Compound & Symmetry & System & Functional & Remark & Result & observed \\
\hline
tetragonal ordered Ba0.5Sr0.5Cl2 & P4/mmm & under biaxial strain of +1.6% in the (110) plane & HSE06 & - & unit-cell edge length a 5.086 Å; cell parameter along the c axis 7.322 Å; crystal density 3.217 g cm⁻³; mean distance to the closest neighbouring atom 3.105 Å; min. Ba–1NN distance 3.176 Å; maximum first-shell bond length around barium 3.176 Å & - \\
monoclinic PdPt2PTe & P21/m & - & PET-OMat-S (machine-learned potential) & - & formation enthalpy -0.31 eV atom⁻¹ & - \\
CsMg2I5 & C2 & - & HSE06 & doubtful & hole conductivity effective mass (directional harmonic mean) 1.650 m₀ & - \\
Ga3Se2S & P3m1 & +1.5% biaxial strain in the (0001) plane, other dimensions held & DD-RSH-CAM & - & computed band gap 1.86 eV & - \\
monoclinic Sc3Pd4Zn2 & C2/m & - & GGA-PBEsol & - & DOS within ~0.2 eV of E_F 0.494 states/eV per atom; shear modulus (VRH average) 36.58 GPa; E_VRH 99.60 GPa; Poisson's ratio (Voigt–Reuss–Hill average) 0.361; longitudinal acoustic velocity (polycrystalline average) 4.654 km s⁻¹; transverse wave speed c_T in a polycrystalline solid 2.170 km s⁻¹ & - \\
Li2O & Pnma & +1.5% biaxial strain in the (100) plane & HSE06+BSE & - & exciton binding energy (lowest direct state) 1.011 eV; E_X (lowest bright state) 6.190 eV; RI at 589 nm (incl. excitons) 1.871 & unstrained Li2O (cubic, Fm-3m): refractive index 1.644 (at 589 nm, 298 K) \\
monoclinic Sr2CaSn3O9 & Pm & - & MACE-MPA-0 (machine-learned potential) & - & lowest optical phonon frequency at Γ (imaginary shown as negative) 45.88 cm⁻¹ & - \\
tolbachite (CuCl2) & - & - & rev-vdW-DF2 & - & V/N 21.4 A^3/atom & volume 21.92 Å³/atom (diffraction) \\
Bi2Si3S9 & P63/m & - & SevenNet-0+D3(BJ) (machine-learned potential) & - & formation enthalpy -0.55 eV atom⁻¹ & - \\
tetragonal CuPS3 & P42/mnm & at a pressure of 1 GPa & HSE06 & - & unit-cell edge length a 5.314 Å; cell parameter along the c axis 14.89 Å; crystal density 3.012 g cm⁻³; mean distance to the closest neighbouring atom 2.081 Å; min. P–1NN distance 2.001 Å; maximum first-shell bond length around phosphorus 2.100 Å & CuPS3 (P42/mnm) at ambient pressure: a = 5.256, c = 15.066 Å (X-ray diffraction) \\
β-quartz-type AlPO4 & - & - & r²SCAN & - & V/N 14.2 A^3/atom & AlPO4 (P3221): volume 12.88 Å³/atom (298 K, diffraction) \\
monoclinic SiSe2 & C2/c & - & HSE06 & - & V/N 26.0 A^3/atom & SiSe2 (Ibam): volume 28.25 Å³/atom (diffraction) \\
ScIn2Al2N5 & R3m & R3m order with 30% unlike pairs & r²SCAN & - & crystal density 4.984 g cm⁻³; mean distance to the closest neighbouring atom 1.995 Å; unit-cell edge length a 3.337 Å; cell parameter along the c axis 82.64 Å & - \\
C28H16S2 & P21/c & at 4.5 GPa & SCC-DFTB+LJ (tight binding) & - & computed min. direct gap 2.114 eV & - \\
trigonal ordered Ga0.5Al0.5P0.25As0.75 & P3m1 & - & HSE06 & doubtful & electron effective mass 0.32 m₀ & - \\
cubic Mo2ZnO4 & Fd-3m & uniaxially strained by +1.5% along [110], zero transverse strain & WC & - & DOS within ~0.4 eV of E_F 0.523 states/eV per atom & - \\
monoclinic In4P2BiSb & Pm & Pm configuration, 83% heteroatomic pairs & r²SCAN & - & formation enthalpy -0.19 eV atom⁻¹ & - \\
cubic TiCo4Cu & F-43m & - & r²SCAN & doubtful & B_0 177 GPa & - \\
monoclinic Ag5Se2Cl & C2/m & +2.4% (001) biaxial strain, out-of-plane dimension fixed & vdW-DF-C09 & - & electron effective mass 0.21 m₀ & - \\
NiAs-type VS & - & - & RPA@PBEsol & doubtful: it includes the strain energy of another functional's geometry & formation enthalpy -1.07 eV atom⁻¹ & formation enthalpy -188 kJ/mol (B8, 298 K) \\
rhombohedral ordered Hg0.5Cd0.5S0.5Te0.5 & R3m & under biaxial strain of -2% in the (0001) plane & GGA-PBEsol & without LO-TO splitting & highest phonon wavenumber at q = 0 (without LO–TO splitting) 261 cm⁻¹ & - \\
rhombohedral CaAsS3 & R-3 & - & rev-vdW-DF2 & - & formation enthalpy -0.94 eV atom⁻¹ & - \\
hexagonal AgCuSe & P63/mmc & - & GGA-PBEsol & - & formation enthalpy 0.02 eV atom⁻¹ & - \\
cubic Ti3InN & Pm-3m & under biaxial strain of +1% in the (001) plane & r²SCAN & - & V/N 14.7 A^3/atom & - \\
trigonal TaVSi3C5 & P3m1 & - & GGA-PBEsol & - & computed band gap 0.00 eV & - \\
tetragonal Zr4PtIn2Ga & P4/mmm & - & r²SCAN & - & V/N 20.2 A^3/atom & - \\
BaMg2LaFe & P4/mmm & +2% biaxial strain in the (001) plane & TM & - & V/N 28.5 A^3/atom & - \\
Li3POSe3 & Cm & - & SevenNet-0 (machine-learned potential) & - & B_0 23 GPa & - \\
SrPtCl6 & R-3m & - & PBEsol+SOC & - & hole conductivity effective mass (directional harmonic mean) 4.476 m₀ & - \\
tetragonal MnRh2Cd4 & P4/mmm & - & GGA-PBEsol & - & single-crystal elastic constant C33 127.6 GPa; single-crystal elastic constant C44 58.01 GPa; largest on-site spin moment 3.844 μ_B; Poisson's ratio (Voigt–Reuss–Hill average) 0.377; longitudinal acoustic velocity (polycrystalline average) 4.027 km s⁻¹; transverse wave speed c_T in a polycrystalline solid 1.791 km s⁻¹ & - \\
ZrTiS4 & C2/m & - & GGA-PBEsol & - & formation enthalpy -1.34 eV atom⁻¹ & - \\
tetragonal ScTiCu4In2 & P4/mmm & P4/mmm configuration, 100% heteroatomic pairs & SevenNet-l3i5 (machine-learned potential) & - & V/N 16.0 A^3/atom & - \\